Simulation summary

Compound  Symmetry  Case  Method  Remark  Valence band maximum below the vacuum level [eV]  experimental value
Mg1 O2 Zn1  Pmc21  (010)-oriented surface, thickness t = 11.4 Å  DFT-PBE  -  6.32  -
As1 Br1 Cd2  P3m1  (11-20)-oriented surface, thickness t = 6.2 Å  DFT-PBE  -  5.06  -
Mo3 S4 Se2  -  v_Se^{0} in a sheet, supercell of 36 atoms  vdW-DF2  -  5.74  -
Al2 Ga1 In1 N4  P3m1  (11-20)-oriented surface, thickness t = 4.9 Å  DFT (LDA)  -  5.55  -
C1 Se1 Y2  -  film, in (11-20) orientation,, ~7 Å thick, indexed on the ordered crystal's axes, outermost Se replaced by S  DFT-PBE  -  3.15  -
zinc silicon nitride  P3m1  (11-20)-oriented surface, thickness t = 4.6 Å  PBE0@PBE  -  6.97  -
brookite titanium dioxide  -  (010)-oriented surface, thickness t = 4.6 Å  DFT-r2SCAN  -  8.48  TiO2 (anatase, I41/amd): ionisation energy 7.3 eV (valence band maximum relative to vacuum)
PbSnO2  P4/nmm  sheet, 1 layer  revPBE+D3(BJ)  doubtful  4.22  -
LaYO3  P3m1  (11-20) surface, 5.7 Å film  WC  -  3.65  -
Al1 Ga1 O3  R-3  (0001)-oriented surface, thickness t = 13.4 Å  PBE+D3  -  6.62  -
AuScO2  P63/mmc  (10-10) surface, 11.2 Å film  DFT-PBEsol  -  5.20  -
alpha-germanium selenide  -  2D slab, layer number N = 1  DFT (LDA)  -  4.79  GeSe (orthorhombic (GeS-type, Pnma)): ionisation energy 5.47 eV (photoemission)
Li4NCl  R-3m  (11-20) surface, 7.2 Å film  revPBE  -  3.15  -
Ga2 S1 Se1  R3m  2D slab, 3 ML  r2SCAN+D3(BJ)  doubtful  5.39  -
Ruddlesden-Popper barium orthoplumbate  I4/mmm  (001)-oriented surface, thickness t = 6.7 Å  DFT-PBE  -  3.74  -
Ag1 Cu1 I2  P21/m  2D slab, layer number N = 1  revPBE+D3  -  4.88  -
N5 Sc3 Y2  Immm  (010)-oriented surface, thickness t = 9.3 Å  DFT-PBEsol  -  3.34  -
aluminum sulfide  R-3c  (0001)-oriented surface, thickness t = 5.4 Å  DFT (LDA)  -  6.13  -
silver chloride  -  film, in (001) orientation,, ~11 Å thick, outermost Ag replaced by Li  DFT-PBEsol  -  5.25  -
MgHgS2  R3m  (11-20) surface, 4.1 Å film  HSE06@PBE  -  6.87  -
4H-germanium  -  (0001)-oriented surface, slab thickness 20.0 Å, H-passivated  rSCAN  -  4.39  -
CuTlSe2  I-42d  (110) surface, 4.1 Å film  HSEsol  -  5.43  -
Hg1 P4  P21/c  (010)-oriented surface, thickness t = 10.4 Å  DFT-r2SCAN  -  5.10  -
Ge4SSe3  -  neutral Se vacancy (site 2 of 3) in a sheet, 32-atom cell  DFT-PBEsol  doubtful: the k-points may have missed a band edge, or a crossing of bands  4.45  -
Mg1 O6 Sn5  -  2D slab  DFT-PBE  doubtful  5.36  -
lithium aluminum hydride  P-43m  (110)-oriented surface, thickness t = 14.2 Å  AM05  -  6.58  -
As1 In2 P1  R3m  (11-20)-oriented surface, thickness t = 8.6 Å  DFT-r2SCAN  -  5.31  -
Bi2 O1 Se2  -  v_Se^{0} (4-fold site) in a sheet, supercell of 20 atoms  DFT-PBE  doubtful  4.95  -
As1 Ge1 Se1  Pnna  2D slab, layer number N = 1  DFT (LDA)  -  5.64  -
Bi2 In5 P3  I-4m2  (100)-oriented surface, thickness t = 4.4 Å  revPBE  -  4.11  -
TaNbAsP  Imm2  (010) surface, 3.4 Å film  rev-vdW-DF2  -  5.05  -
litharge (lead(II) oxide)  -  2D slab, 4 ML  revPBE  -  4.01  -